First-principles data

With DFT (PBEsol), we obtain for NbCoGe [P6₃mc, no. 186] (remark: without LO-TO splitting) an ω_max(Γ) of 297 1/cm.
Calculations on Al₄P₃N [R3m, no. 160] with r2SCAN meta-GGA (remark: without LO-TO splitting) yield an ω_max(Γ) of 700 1/cm.
With PET-OMat-S (machine-learned potential), we obtain for MgCd₃S₄ [C2/m, no. 12] (on the lattice of MgCd3Se4) (remark: without LO-TO splitting) an ω_max(Γ) of 284 1/cm.
Calculations on OF₂ [I4₁/amd, no. 141] (at 1 GPa) with PBEsol+D3 (remark: without LO-TO splitting) yield an ω_max(Γ) of 941 1/cm.
Calculations on Al₅As₃Sb₂ [Imm2, no. 44] with DFT (PBEsol) (remark: without LO-TO splitting) yield an ω_max(Γ) of 351 1/cm.
With DFT (PBEsol), we obtain for NaAlS₂ [I4̄2d, no. 122] (on the lattice of AgAlS2) (remark: without LO-TO splitting) an ω_max(Γ) of 477 1/cm.
With HSE06+D3(BJ), we obtain for NSe [C2/c] (at 2 GPa) (remark: without LO-TO splitting) an ω_max(Γ) of 853 1/cm.
With DFT (PBEsol), we obtain for Pt₆SiGe₃ [C2/m, no. 12] (+0.8% uniaxial strain along [100]) (remark: without LO-TO splitting) an ω_max(Γ) of 278 1/cm.
With GFN1-xTB (tight binding), we obtain for InGa₃P₃Sb [R3m, no. 160] (+1% biaxial strain in the (0001) plane, other dimensions held) (remark: without LO-TO splitting) an ω_max(Γ) of 346 1/cm.
Calculations on Mg₄SiGeO₈ [P3m1, no. 156] with DFT (PBEsol) (remark: without LO-TO splitting) yield an ω_max(Γ) of 927 1/cm.
With r2SCAN meta-GGA, we obtain for CdSiP₂ chalcopyrite (-1% biaxial strain in the (100) plane) (remark: without LO-TO splitting) an ω_max(Γ) of 487 1/cm.
Calculations on KNaAg₂Se₂ [P3̄m1, no. 164] with DFT (PBEsol) (remark: without LO-TO splitting) yield an ω_max(Γ) of 168 1/cm.
With SevenNet-0+D3(BJ) (machine-learned potential), we obtain for ThCdNAs [R3̄m, no. 166] (+0.75% uniaxial strain along [11-20]) (remark: without LO-TO splitting) an ω_max(Γ) of 550 1/cm.
Calculations on RbNaZn2P2 [P-3m1] with HSE06 hybrid DFT (remark: without LO-TO splitting) yield an ω_max(Γ) of 325 1/cm.
With DFT (PBEsol), we obtain for MgO [Fm3̄m, no. 225] (+4.5% shear strain between [001] and [110]) (remark: without LO-TO splitting) an ω_max(Γ) of 389 1/cm. In the lab, unstrained MgO (rocksalt, Fm-3m) shows a highest zone-centre phonon of 396 cm⁻¹ (single crystal, 300 K, infrared spectroscopic ellipsometry).
Calculations on Al₅P₄As [I4̄m2, no. 119] (at 4 GPa) with r2SCAN meta-GGA (remark: without LO-TO splitting) yield an ω_max(Γ) of 499 1/cm.